DFT results

When As4S3 (Pnma) is measured, the volume is 26.28 Å³/atom (diffraction). Within HSEsol, dimorphite (tetraarsenic trisulfide) is found to have a volume of 27.2 Å³ per atom.